First-principles data

As measured, MgBi2O6 (P42/mnm) has a band gap of 1.8 eV (approximate, n-type conducting). At the HLE17 level, MgBi2O6 (#162) shows a calculated smallest direct gap of 0.609 eV.
In experiments on C2F6Hg2O6S2 (P-1) at ambient pressure, the volume is 15.53 Å³/atom (diffraction). According to rVV10, C2F6Hg2O6S2 (#2) (at 1.5 GPa) has a mean atomic volume of 13.5 A^3/atom.
According to r²SCAN, Nb4SiC2P (#187) has a DOS within ~0.2 eV of EF of 0.312 states/eV per atom.
According to r²SCAN, Hg3Cu7 (#12) has an E_f of 0.16 eV per atom.
According to r²SCAN, TaTi3Co12 (#71) (at 4.5 GPa) (remark: doubtful) has a mean atomic volume of 11.7 A^3/atom.
According to r2SCAN+D3(BJ), C4HN5 (#14) has an E_f of 0.34 eV per atom.
According to PBEsol+DMFT, Cr2S2ClI (#25) has a largest paramagnetic-state d-shell local moment at long times of 3.149 μ_B and a largest unscreened (instantaneous) d-shell local moment of 3.360 μ_B.
According to r²SCAN, AuCuZn2 (#59) (-1.6% biaxial strain in the (001) plane) has a largest Zn–ligand distance in the first coordination shell of 2.792 Å.
According to r2SCAN-L, TiFe3In2 (#123) (remark: doubtful: it includes the strain energy of another functional's geometry) has an E_f of 0.10 eV per atom.
According to LDA, MgV2O2F8 (#12) has a mean atomic volume of 12.9 A^3/atom.
At the optB88-vdW+U level, Cd5NiO6 (#157) (remark: doubtful: the run may have ended in a false, metastable or unconverged electronic or spin state) shows a net spin moment of 0.18 μ_B/atom.
According to PET-OMat-S (machine-learned potential), Zr4Si5Ge3 (#8) has an E_f of -0.61 eV per atom.
According to MACE-MPA-0 (machine-learned potential), Pt4NiHg (#123) has a lowest zone-centre optic mode frequency (negative when imaginary) of 47.46 cm⁻¹.
Measurements on unstrained TiO2 (brookite, Pbca) find a band gap of 3.0 eV. According to HSE, brookite TiO2 (#61) (+1.5% uniaxial strain along [100], other dimensions held) has a calculated band-gap energy of 3.76 eV.
As measured, CoPS (pyrite-type derivative, tetragonal) has a band gap of 0.4 eV (298 K). According to HSE, pyrite-type CoPS has a calculated band-gap energy of 2.05 eV.
At the GGA-PBEsol level, BaLi4Sb2 (#166) shows a reciprocal of the direction-averaged inverse hole effective mass of 0.310 m_e.